First-principles data

B3LYP predicts that USi2 [I41/amd] has a magnetic moment of 0.84 μB per atom.

In the lab, KHF2 (I4/mcm) shows a highest zone-centre phonon of 1450 cm⁻¹ (infrared absorption between 90 and 293 K). HSEsol gives α-KHF₂ (remark: without LO-TO splitting) a highest zone-center phonon of 1494 cm⁻¹.

As measured, CoSb3 (Im-3) has a volume of 23.69 Å³/atom (diffraction). DFT (PBEsol) predicts that CoSb₃ [Im3̄] has a volume of 22.7 Å³ per atom.

In experiments on Sr2SnS3F2 (Pnma), a = 5.936, b = 18.842, c = 5.949 Å (diffraction, on the paper's own axes). r2SCAN0 predicts that Sr2SnS3F2 [Pnma] has a lattice constant a of 5.949 Å, a lattice constant b of 18.816 Å and a lattice constant c of 5.963 Å.

In experiments on ZrCuCsS3 (Cmcm), a = 3.781 Å (single crystal, 293 K, single-crystal X-ray diffraction, on the paper's own axes). r2SCAN+rVV10 predicts that ZrCuCsS₃ [Cmcm] has a lattice constant a of 3.765 Å, a lattice constant b of 15.307 Å and a lattice constant c of 9.818 Å.

revTPSS gives α-CaSiN₂ a formation energy of -1.30 eV per atom.

Measurements on B6O (R-3m) find a volume of 7.34 Å³/atom (diffraction). DFT (PBEsol) predicts that α-B₆O has a volume of 7.3 Å³ per atom.

revPBE+D3 predicts that Au₂LaGe₂ [I4/mmm] has a volume of 20.2 Å³ per atom.

Measurements on CuF2 (P21/c) find an ordered moment of 0.75 μB (monoclinic distorted rutile, for Cu, neutron powder diffraction). DFT-LDA predicts that monoclinic CuF2 [P21/c] has a spin moment of Cu of 0.53 μB.

vdW-DF-cx gives Re₂Cd₂O₇ [Fd3̄m] a formation energy of -1.42 eV per atom.

HSE06 hybrid DFT gives Rb2ZrF6 [P-3m1] a highest phonon at Γ with LO-TO splitting of 579 cm⁻¹.

Experiment gives Cu3Au (Pm-3m) a C11 of 190.7 GPa (fcc, single crystal, ordered) and a C12 of 138.3 GPa (fcc, single crystal, ordered). Experiment gives Cu3Au (fcc, Fm-3m) a Young's modulus of 114.74 GPa (polycrystal). HSE06+D3 predicts that L12 Cu3Au [Pm-3m] has an isotropic shear modulus of 57.0 GPa, an isotropic Young's modulus of 154 GPa, an isotropic Poisson's ratio of 0.348, an elastic constant C11 of 205 GPa, an elastic constant C12 of 150 GPa and an elastic constant C13 of 150 GPa.

Experiment gives GaAs (F-43m) an electronic permittivity of 10.9 (cubic). r2SCAN with independent particles and HSE06's gap gives zinc-blende GaAs [F-43m] (on the r2SCAN structure) an electronic permittivity of 10.7.

As measured, Na3Sb (P63/mmc) has a = 5.36, c = 9.5 Å (α, hexagonal). BEEF-vdW predicts that hexagonal Na₃Sb [P6₃/mmc] has a lattice constant a of 5.377 Å and a lattice constant c of 9.552 Å.

OFR2 gives BiAgP₂Se₆ [R3̄] a formation energy of -0.19 eV per atom.

Experimentally, ZnSiP2 (I-42d) has a = 5.4, c = 10.441 Å (chalcopyrite, 298 K). r2SCANh predicts that chalcopyrite ZnSiP₂ has a lattice constant a of 5.378 Å and a lattice constant c of 10.449 Å.